Simulation summary

hybrid DFT (HSE06) run on KNa₂P [Fm3̄m] finished: average volume per atom = 23.3 Å^3/atom
PET-OMat-S (machine-learned potential) run on Mg₃VO₄ [P2/c] finished: average volume per atom = 10.0 Å^3/atom
r2SCAN-L run on BaSi₂ [P6₃/mmc] finished: average volume per atom = 25.1 Å^3/atom; vs lab value: BaSi2 (P-3m1): volume = 25.20 Å³/atom (diffraction)
DFT (r2SCAN) run on BaHgIn₃ [I4̄m2] finished: average volume per atom = 29.7 Å^3/atom
DFT-PBEsol run on ZrTaTiSi₆ [P2] finished: average volume per atom = 14.8 Å^3/atom
B1WC run on ordered Sn₀.₅Ge₀.₅Te [Pm] finished: average volume per atom = 29.0 Å^3/atom
HISS run on In₂ZnGeN₄ [Pm] finished: average volume per atom = 13.3 Å^3/atom
SevenNet-l3i5 (machine-learned potential) run on Nb₈In [Fmmm] finished: average volume per atom = 18.7 Å^3/atom
DFT (r2SCAN) run on ordered In₀.₂₅Al₀.₇₅Sb [P3m1] finished: average volume per atom = 30.8 Å^3/atom
DFT-PBEsol run on InB₄P₅ [R3m] finished: average volume per atom = 13.6 Å^3/atom
HSE06+D3 run on CuC₂N₃ [Cmcm], biaxially strained by -1% in the (001) plane finished: average volume per atom = 14.2 Å^3/atom
DFT (r2SCAN) run on TlMgGaCl₆ [P312] finished: average volume per atom = 27.7 Å^3/atom
Buckingham (force field) run on TiO2 [Pna21], -1% uniaxial strain along [010] finished: average volume per atom = 25.5 Å^3/atom; vs lab value: unstrained TiO2 (P42/mnm): volume = 10.39 Å³/atom (diffraction)
DFT (r2SCAN) run on Li2InYSe4 [P2/m] finished: average volume per atom = 22.5 Å^3/atom
DFT-PBEsol run on ordered Mg₀.₄Cd₀.₆S₀.₈Se₀.₂ [R3m] finished: average volume per atom = 24.5 Å^3/atom
DFT-PBEsol run on rock-salt AgCl [Fm-3m] finished: average volume per atom = 20.2 Å^3/atom; vs lab value: volume = 21.33 Å³/atom (diffraction)
DFT (LDA) run on TaAu [Cmme] finished: average volume per atom = 16.9 Å^3/atom
rVV10 run on ordered HfCl₂I₁.₅Br₀.₅ [P1] finished: average volume per atom = 33.3 Å^3/atom
PET-OMAD-S (machine-learned potential) run on Nb₃MoSi₂Ge₂ [Pmm2] (remark: doubtful: it relaxed to a cell whose proportions differ from the given one's by over 8%) finished: average volume per atom = 16.0 Å^3/atom
hybrid DFT (HSE06) run on LiMgPtSb [F4̄3m] finished: average volume per atom = 16.9 Å^3/atom
PET-MAD-S 1.6+D3(BJ) (machine-learned potential) run on ordered In₀.₂₅Al₀.₇₅Te [P6₃mc] finished: average volume per atom = 32.2 Å^3/atom
PET-OMAD-S (machine-learned potential) run on SrMg₂As₂ [P3̄m1], +3% [0001] uniaxial strain finished: average volume per atom = 25.0 Å^3/atom
hybrid DFT (HSE06) run on CuAu-I ordered InGaAs2 [P-4m2], +1% uniaxial strain along [001] finished: average volume per atom = 25.6 Å^3/atom
DFT (r2SCAN) run on HfMoB₄ [P6/mmm] finished: average volume per atom = 9.3 Å^3/atom
MACE-MPA-0 (machine-learned potential) run on Sc₂S₃ [R3̄], P = 2 GPa finished: average volume per atom = 21.1 Å^3/atom
N12 run on Pt [Cmcm] finished: average volume per atom = 15.3 Å^3/atom; vs lab value: Pt (Fm-3m): volume = 15.08 Å³/atom (diffraction)
r2SCAN+rVV10 run on TiSnPtSe₆ [P312] finished: average volume per atom = 24.2 Å^3/atom
hybrid DFT (HSE06) run on SnGe3 [Imm2] finished: average volume per atom = 25.8 Å^3/atom
DFT-PBEsol run on Cd2GaAl2 [P2/m] finished: average volume per atom = 19.4 Å^3/atom
DFT-PBEsol run on MgW4AlC2 [P-6m2] finished: average volume per atom = 13.5 Å^3/atom
hybrid DFT (HSE06) run on InGaNSb [R3m] finished: average volume per atom = 21.0 Å^3/atom
SevenNet-l3i5 (machine-learned potential) run on NaGaSi [P6₃/mmc] finished: average volume per atom = 23.1 Å^3/atom